{"compound": "BaSrMgTaO6", "space_group": "F-43m", "system": "K substituting for Sr, 1 in 4", "method": "r2SCAN", "density of states within about 0.4 eV of the Fermi level [states/eV per atom]": 0.744}
{"compound": "Zr2PtNi2(100)", "space_group": "P4/mbm", "system": "3.4 Å thick", "method": "PBEsol", "work function [eV]": 4.13}
{"compound": "Cs2K3NaI6", "space_group": "Cm", "method": "r2SCAN", "energy of formation [eV/atom]": -1.79}
{"compound": "BeAg2SnS4(100)", "space_group": "I-4", "system": "8.4 Å thick", "method": "HISS", "ionization energy [eV]": 6.10}
{"compound": "MgTi4O8(001)", "space_group": "F-43m", "system": "12.6 Å thick", "method": "LDA", "remark": "doubtful: it includes the strain energy of another functional's geometry", "surface energy [J/m2]": 0.89}
{"compound": "Sc2Sn3Bi", "space_group": "I41/amd", "method": "r2SCAN+SOC", "density of states within about 0.4 eV of the Fermi level [states/eV per atom]": 0.435}
{"compound": "Sc3As2Te", "space_group": "P63/mmc", "method": "PBEsol", "density of states within about 0.4 eV of the Fermi level [states/eV per atom]": 0.289}
{"compound": "BaOsFeO6", "space_group": "P312", "method": "PBEsol", "remark": "doubtful", "bulk modulus [GPa]": 104}
{"compound": "InSnAu4Sb2Bi4", "space_group": "Pm", "method": "HSE06", "energy of mixing from InAu2SbBi2 and SnAu2SbBi2 in the R3m structure [meV/atom]": 2.139}
{"compound": "Ca6ZnAl", "space_group": "C2/m", "system": "neutral Ca-on-Zn antisite, 32-atom cell, from the pure elements", "method": "PBEsol", "defect formation energy [eV]": 0.59}
{"compound": "ZnTa2O6", "space_group": "P42/mnm", "system": "Re substituting for Ta, 1 in 8", "method": "PBEsol", "calculated widest gap near the Fermi level [eV]": 1.484, "calculated gap between filled and empty levels [eV]": 0.000, "experimental value": "undoped ZnTa2O6 (Pbcn): band gap 4.36 eV"}
{"compound": "EuHg(110)", "space_group": "Pm-3m", "system": "8.1 Å thick", "method": "HSE06", "calculated band gap [eV]": 0.00}
{"compound": "CdHg2SeTe2", "space_group": "I-4m2", "method": "r2SCAN", "lattice constant a [Å]": 4.571, "lattice constant c [Å]": 19.17}
{"compound": "MgTe2", "space_group": "Pnnm", "system": "(010) surface, 17.6 Å film", "method": "LDA", "calculated smallest direct gap [eV]": 0.610}
{"compound": "Ti3Nb2Al2C3", "space_group": "R-3m", "system": "neutral Nb-on-Al antisite, 40-atom cell", "method": "r2SCAN+D3(BJ)-ATM", "density of states within about 0.4 eV of the Fermi level [states/eV per atom]": 0.411}
{"compound": "Ti2VO6", "space_group": "Pnnm", "method": "PBEsol", "energy of formation [eV/atom]": -2.83}
{"compound": "In7GaP5As3", "space_group": "P3m1", "system": "neutral P-site vacancy (V_P) (site 2 of 5), 48-atom supercell", "method": "r2SCAN+rVV10", "remark": "doubtful: the moment doesn't fit the electron count, so bands are partly filled on this k-mesh", "net spin moment of the cell [μB]": 0.875, "largest spin moment on one atom [μB]": 0.080}
{"compound": "In4PAs2Sb", "space_group": "I-42m", "method": "r2SCAN", "lattice constant a [Å]": 6.180, "lattice constant c [Å]": 12.28}
{"compound": "HfZrTaSe6", "space_group": "R3", "method": "HSE12s", "density of states within about 0.4 eV of the Fermi level [states/eV per atom]": 0.336}
{"compound": "Au3Al", "space_group": "Fmmm", "method": "r2SCAN", "density of states within about 0.4 eV of the Fermi level [states/eV per atom]": 0.266}
{"compound": "orthorhombic PdSn(110)", "system": "5.0 Å thick", "method": "HSE06", "remark": "doubtful", "density of states within about 0.2 eV of the Fermi level [states/eV per atom]": 0.226}
{"compound": "β-InSe", "space_group": "P63/mmc", "system": "substitutional Mo on the In site (Mo_In), 1 of 16 replaced", "method": "r2SCAN+rVV10", "net spin moment of the cell [μB]": 3, "largest spin moment on one atom [μB]": 2.076}
{"compound": "ZnGeSn2O6", "space_group": "R3", "system": "substitutional Al on the Zn site (Al_Zn), 1 of 4 replaced", "method": "vdW-DF3-opt1", "calculated gap between filled and empty levels [eV]": 0.000}
{"compound": "Hf2NbGe2", "space_group": "P4/mbm", "method": "LDA", "remark": "doubtful: it includes the strain energy of another functional's geometry", "energy of formation [eV/atom]": -0.75}
{"compound": "cotunnite PbCl2", "space_group": "Pnma", "method": "HSE06", "lattice constant a [Å]": 7.948, "lattice constant b [Å]": 4.182, "lattice constant c [Å]": 10.23, "density [g/cm³]": 5.431, "mean distance to the nearest neighbour [Å]": 2.840, "shortest distance between two atoms [Å]": 2.826, "experimental value": "a = 7.605 Å (compiled crystal data, on the paper's own axes), density 5.85 g/cm³ (cotunnite)"}
{"compound": "W3O8", "space_group": "P2/c", "system": "substitutional Ta on the W site (Ta_W) (site 1 of 2), 1 of 12 replaced", "method": "rev-vdW-DF2", "density of states within about 0.4 eV of the Fermi level [states/eV per atom]": 0.388}
{"compound": "YTaN2", "space_group": "Pnma", "system": "substitutional Bi on the Y site (Bi_Y), 1 of 8 replaced", "method": "r2SCAN", "lattice constant a [Å]": 5.675, "lattice constant b [Å]": 3.245, "lattice constant c [Å]": 11.04, "mean distance from the doped site to its 7 nearest neighbours [Å]": 2.560, "change in volume per atom [%]": 1.347}
{"compound": "Sr2ZrTiO6", "space_group": "C2/m", "system": "neutral O-site vacancy (V_O) (4-fold site), 30-atom supercell", "method": "r2SCAN", "mean outward shift of the defect site's first shell of neighbours [Å]": 0.073, "largest shift of a host atom [Å]": 0.274}
{"compound": "kagome-staircase Ni3V2O8", "system": "substitutional Li on the vanadium site (Li_V), 1 of 4 replaced", "method": "PBEsol+DMFT", "largest lasting moment of a d shell in the paramagnet [μB]": 1.777, "largest instantaneous moment of a d shell [μB]": 1.845}
{"compound": "Bi2InSb3Te9", "space_group": "P3m1", "system": "Zr substituting for Bi (site 1 of 2), 1 in 6", "method": "LDA", "remark": "doubtful: it includes the strain energy of another functional's geometry", "substitution energy [eV]": -1.43}
{"compound": "Sn4Ge3C", "space_group": "Cm", "method": "r2SCAN", "density [g/cm³]": 5.809, "mean distance to the nearest neighbour [Å]": 2.336, "lattice constant a [Å]": 13.65, "lattice constant b [Å]": 4.132, "lattice constant c [Å]": 7.238, "β of the conventional cell [°]": 99.29}
{"compound": "Ag5ZnIn", "space_group": "P4/mmm", "system": "Mg substituting for In, 1 in 4", "method": "HSE06", "density of states within about 0.4 eV of the Fermi level [states/eV per atom]": 0.275}